MgCdSi2P4 (space group I-4)
functional: HSE06
computed smallest direct gap: 2.138 eV

rock-salt MgS (space group Fm-3m)
functional: HSE06
computed smallest direct gap: 4.871 eV

cobalt triantimonide skutterudite, 0.5 GPa
functional: r²SCAN
computed smallest direct gap: 0.450 eV
lab value: CoSb3 (skutterudite, Im-3) at ambient pressure: band gap = 0.03 eV (ultraviolet photoemission spectroscopy)

Li₂GeSe₃ (space group Imm2, #44)
functional: r²SCAN
computed smallest direct gap: 1.018 eV

Cs₂TlInBr₄ (space group P2/m, #10)
functional: evGW@r²SCAN
computed smallest direct gap: 5.043 eV

Au₂ZnSiS₄ (space group Pmn2₁, #31)
functional: HISS
computed smallest direct gap: 2.958 eV

Si₃GeC₆ (space group Cm, #8), -1.5% (100) biaxial strain
functional: HSE06
computed smallest direct gap: 2.051 eV
energy relative to the unstrained cell: 7.558 meV/atom
mean in-plane stress, positive in tension: -8.263 GPa

In₂GaAl₃P₆ (space group P31m, #157)
functional: DSH
computed smallest direct gap: 2.659 eV

B2 potassium hydride, -2.4% (001) biaxial strain
functional: HSE06
computed smallest direct gap: 4.617 eV
energy relative to the unstrained cell: 4.332 meV/atom
mean in-plane stress, positive in tension: -1.403 GPa

Sr2LaTaO6 (space group C2/m)
functional: HSE06
computed smallest direct gap: 5.434 eV

HfZr₂S₂Se₄ (space group P3m1, #156), +0.75% (0001) biaxial strain
functional: PBE0
computed smallest direct gap: 2.368 eV

NaCd₂AlS₄ (space group I4̄2m, #121), same cell size and shape as NaMg₂AlS₄
functional: DSH
computed smallest direct gap: 4.079 eV